Task: estimate the r2SCAN meta-GGA result for trigonal Bi₄GeTe₇ in P-3m1.
Answer: density ρ 7.16 g/cm3, energy relative to competing phases 21 meV atom⁻¹ and cohesive energy 2.63 eV atom⁻¹
Measurements on it find a density of 7.61 g/cm³ (hexagonal).

Q: What does r2SCAN+U give for monoclinic CuCa₂TeO₆ in P2₁/c?
A: The magnetization M is 0.00 μ_B/atom.

Q: What does r2SCAN meta-GGA give for cubic Ga₁₂CdK₄Sb₆P₄ in I-43m?
A: The volume per atom is 24.7 Å³ per atom.

Q: What does r2SCAN meta-GGA give for monoclinic AlY₂TeSeBr₃Cl₂ in C2?
A: The modulus of rigidity (G) is 5 GPa and the elastic modulus (E) is 12 GPa.

Q: What does r2SCANh give for triclinic NiVO₃ (nickel vanadium oxide) in P-1?
A: The volume per atom is 9.7 Å³ per atom.

Q: What does r2SCAN meta-GGA give for monoclinic BeLa₂SiO₆ in C2?
A: The E_f is -3.36 eV atom⁻¹.

Q: What does r2SCAN meta-GGA give for rhombohedral YScO₂ (yttrium scandium oxide) in R-3m?
A: The bulk modulus K is 123 GPa.

Q: What does DFT (PBEsol) give for orthorhombic La-Y compound La₂Y in Cmcm?
A: The magnetization M is 0.00 μ_B/atom.

Q: What does DFT (PBEsol) give for trigonal Pt-Ag-In compound Pt₃AgIn₆ in P-3m1?
A: The bulk modulus K is 113 GPa.

Task: estimate the HSE06 hybrid DFT result for orthorhombic disilicon dinitride oxide (Si₂ON₂) in Imm2.
Answer: calculated smallest valence-to-conduction band separation at the same k-point 6.41 eV

Q: What does PBE0 give for pseudowollastonite (monocalcium silicate) in C2/c?
A: The volume per atom is 13.3 Å³ per atom.
Experiment gives it a volume of 13.28 Å³/atom (diffraction).

Q: What does r2SCAN meta-GGA give for rhombohedral TaVC₂ (tantalum vanadium carbide) in R-3m?
A: The maximum local magnetic moment is 0.57 Bohr magnetons, the magnetisation μ0M is 0.00 T, the absolute spin polarisation at the Fermi level is 0.00 % and the energy change from FM to the most stable non-FM ordering is -11 meV per magnetic atom.

Q: What does G0W0@r2SCAN (with r2SCAN's spin-orbit coupling added) give for Cd4Te3Se in P-43m?
A: The calculated G0W0+SOC direct band gap is 1.39 eV and the calculated difference between the direct and fundamental band gaps (G0W0+SOC) is 0.00 eV.

Task: estimate the r2SCAN meta-GGA result for monoclinic YTiRuO₆ (yttrium titanium ruthenium oxide) in P2₁/c.
Answer: maximum local magnetic moment 1.40 Bohr magnetons, magnetisation μ0M 0.00 T and energy change from FM to the most stable non-FM ordering -58 meV per magnetic atom

Q: What does r2SCANh give for trigonal BaPbTi₂O₆ (barium lead titanium oxide) in P3m1?
A: The calculated bandgap energy is 3.37 eV.

Q: What does r2SCAN+rVV10 give for tetragonal PbGe₄Si₃ in I-42m?
A: The bulk modulus K is 74 GPa.